## MgCu2Te2 in P-3m1
r²SCAN results
volume: 22 Å³/atom

## CdRbFr2F5 in P4/mmm
r²SCAN results
volume: 23 Å³/atom

## lead bromide iodide in Pnma
HSEsol results
volume: 33 Å³/atom

## ZnNaP in P4/nmm
r2SCAN+rVV10 results
volume: 18 Å³/atom

## InKSe2 in R-3m, non-spin-polarized
r2SCAN+rVV10 results
volume: 27 Å³/atom
experimental value: InKSe2 (C2/c): volume = 31.17 Å³/atom (diffraction)

## alpha-strontium manganite in P63/mmc
r2SCAN+rVV10 results
volume: 11 Å³/atom
experimental value: volume = 11.64 Å³/atom (diffraction)

## Cu2IO6 in C2
r2SCAN+rVV10 results
volume: 11 Å³/atom

## InAuTh in F-43m
r²SCAN results
volume: 27 Å³/atom

## Rh2TiSn in I4/mmm
r²SCAN results
volume: 16 Å³/atom

## thorium(IV) nitride in R-3m
r²SCAN results
volume: 17 Å³/atom
experimental value: volume = 16.94 Å³/atom (diffraction)

## nickel metaborate in C2/c
r²SCAN results
volume: 8 Å³/atom

## GaNi3Li4Ge2 in R3m
r²SCAN results
volume: 13 Å³/atom

## ordered K2Mg0.5Zn0.5Si in C2/m
r²SCAN results
volume: 32 Å³/atom

## GaTh2 in I4/mcm
r²SCAN results
volume: 28 Å³/atom
experimental value: volume = 27.75 Å³/atom (diffraction)

## normal spinel lithium tetrachlorozincate
r²SCAN results
volume: 20 Å³/atom
experimental value: volume = 19.77 Å³/atom (diffraction)

## ordered In0.25Al0.75P in P21
r2SCANh results
volume: 22 Å³/atom

## SiAsH in R-3
r2SCAN+rVV10 results
volume: 18 Å³/atom

## CuPt2Ge in I4/mmm
r²SCAN results
volume: 14 Å³/atom

## UMnHg2O6 in P21/c
r2SCAN+U results
volume: 13 Å³/atom

## CuSr2O2Br2 in I4/mmm
r2SCAN+rVV10 results
volume: 19 Å³/atom
experimental value: volume = 19.50 Å³/atom (diffraction)

## ScCuS2 in P-3m1
r²SCAN results
volume: 17 Å³/atom
experimental value: ScCuS2 (P3m1): volume = 18.40 Å³/atom (diffraction)

## K2GeO3 in Cmc21
r2SCAN+U results
volume: 18 Å³/atom

## Mg4CuO5 in C2/m
r2SCAN+rVV10 results
volume: 9 Å³/atom

## MoFeP in Pnma
r²SCAN results
volume: 12 Å³/atom

## BaSrCa2Sn2 in Pmn21
GGA-PBE results
volume: 37 Å³/atom

## AlInSiS4 in I-4
r²SCAN results
volume: 26 Å³/atom

## Li5AsSe in R3m
r2SCAN+rVV10 results
volume: 16 Å³/atom

## CoNa5O4 in Pmmn
GGA-PBE results
volume: 15 Å³/atom
experimental value: CoNa5O4 (Pbca): volume = 14.00 Å³/atom (diffraction)

## Fe3TlTe3 in P21/m
r²SCAN results
volume: 24 Å³/atom
experimental value: Fe3TlTe3 (P63/m): volume = 22.84 Å³/atom (diffraction)

## Pa2Ti in R-3m
optB86b-vdW results
volume: 22 Å³/atom

## Nb3YO6 in P6322
GGA-PBE results
volume: 13 Å³/atom

## rutile-type vanadium(II) fluoride
r2SCAN+U+rVV10 results
volume: 12 Å³/atom
experimental value: volume = 12.44 Å³/atom (diffraction)